First-principles data

Ge4S2SeTe (Cm); GGA-PBE (remark: doubtful: the gap is so narrow that the bands may be inverted); directional harmonic mean hole mass ⟨1/mh*⟩⁻¹ 0.069 mₑ
Ge2SSe (#11), 2D sheet, 2L; rev-vdW-DF2; directional harmonic mean hole mass ⟨1/mh*⟩⁻¹ 0.312 mₑ
Li4SrB2O6 (#136); GGA-PBE; directional harmonic mean hole mass ⟨1/mh*⟩⁻¹ 2.198 mₑ
GeBiSbTe4 (#160); rev-vdW-DF2; directional harmonic mean hole mass ⟨1/mh*⟩⁻¹ 0.067 mₑ; Hill shear modulus 22.68 GPa; polycrystalline Young's modulus (Hill) 55.73 GPa; stiffness matrix element C11 74.93 GPa; stiffness matrix element C12 17.00 GPa
BiSbSe2Te (#160); RPBE+D3; directional harmonic mean hole mass ⟨1/mh*⟩⁻¹ 0.261 mₑ
BiSbS2I2 (#31), 2D sheet, 2L; PBE+D4; directional harmonic mean hole mass ⟨1/mh*⟩⁻¹ 0.970 mₑ
3R-molybdenum diselenide (#160); rev-vdW-DF2; directional harmonic mean hole mass ⟨1/mh*⟩⁻¹ 0.972 mₑ; vs experiment: MoSe2 (P63/mmc): hole mass 0.6 m_e (monolayer, 80 K, micro-ARPES)
AgBiO2 (Pmc21); GGA-PBE; directional harmonic mean hole mass ⟨1/mh*⟩⁻¹ 0.821 mₑ; Hill shear modulus 12.46 GPa; polycrystalline Young's modulus (Hill) 34.20 GPa; polycrystalline Poisson's ratio ν (Hill average) 0.372; polycrystalline longitudinal elastic wave velocity vl 2.667 km s⁻¹